Simulation summary

With DFT (LDA), we obtain for NaOsO3 (R-3c, no. 167) a largest spin moment on one atom of 0.001 μB. When NaOsO3 (perovskite, Pnma) is measured, the ordered moment is 1 μB (for Os). Calculations on Ba2Bi2O2S3 (C2/m) (-1.5% biaxial strain in the (100) plane) with DFT-PBEsol yield a lowest optical phonon at the zone centre (negative if imaginary) of 51.18 cm⁻¹, a mean electronic relative permittivity of 8.006 and a long-wavelength refractive index (mean over directions) of 2.829. Calculations on PdAuAgGa (I-4m2, no. 119) with DFT-PBEsol yield a density of states within about 0.2 eV of the Fermi level of 0.379 states/eV per atom and a mean Fermi velocity of 7.974 10⁵ m/s. With hybrid DFT (HSE06), we obtain for CaAl2O4 (P21/m, no. 11) (-0.8% (001) biaxial strain) a lattice constant a of 5.504 Å, a lattice constant b of 3.737 Å, a lattice constant c of 7.069 Å, a density of 3.681 g/cm³, a mean distance to the nearest neighbour of 1.937 Å and a shortest distance from O to its first shell of neighbours of 1.867 Å. Measurements on CaAl2O4 (P21/m) find a = 5.556, b = 3.763, c = 7.056 Å (on the paper's own axes). Measurements on unstrained CaAl2O4 (P21/c) find a density of 2.98 g/cm³. With revPBE0, we obtain for Mg2SnGeP4 (I-4) a computed band gap of 2.99 eV. Calculations on Hf2CrN (Immm) with PET-OMat-S (machine-learned potential) yield a lowest optical phonon at the zone centre (negative if imaginary) of 111.0 cm⁻¹. Calculations on BaTiP2 (R-3m, no. 166) with hybrid DFT (HSE06) yield a volume of 22.5 Å³ per atom. Calculations on Al2NP (P3m1) with GAM (remark: without LO-TO splitting) yield a highest zone-center phonon frequency of 627 cm⁻¹. Calculations on Y5Zn (P4/mmm, no. 123) with DFT (r2SCAN) yield a formation energy of -0.10 eV per atom. Calculations on ordered Ta0.5Nb0.5As2 (Cm, no. 8) with GAM yield a bulk modulus of 107 GPa. With HSE12s, we obtain for 2H-MoTe2 (P63/mmc) (+2.25% uniaxial strain along [1-100]) a computed smallest direct gap of 1.203 eV. Experiment gives unstrained MoTe2 (P63/mmc) a smallest direct gap of 1.06 eV (spectroscopic ellipsometry). Calculations on WTiN (P2/m, no. 10) with PBEsol+DMFT yield a largest lasting moment of a d shell in the paramagnet of 0.086 μB, a largest instantaneous moment of a d shell of 1.508 μB and a mass enhancement of the quasiparticles of 1.085. With DFT (r2SCAN), we obtain for Ga2S2Te (I41md, no. 109) (remark: doubtful) a lattice thermal conductivity along the c axis at 300 K of 4.625 W/(m K). Calculations on TiMoSi2C4 (P3m1) (at 12 GPa) with DFT (r2SCAN) yield a lattice constant a of 3.109 Å, a lattice constant c of 10.60 Å, a density of 4.643 g/cm³, a mean distance to the nearest neighbour of 1.894 Å, a shortest distance from Ti to its first shell of neighbours of 1.937 Å and a longest distance from Ti to its first shell of neighbours of 2.087 Å. With HSE06+BSE, we obtain for BSeF (R3m, no. 160) a binding energy of the lowest direct exciton of 0.660 eV, an energy of the lowest bright exciton of 4.417 eV and a refractive index at 589 nm with excitons of 2.418. With SCAN+rVV10, we obtain for Cs2AcLaSeS3 (Pm, no. 6) a formation energy of -2.18 eV per atom.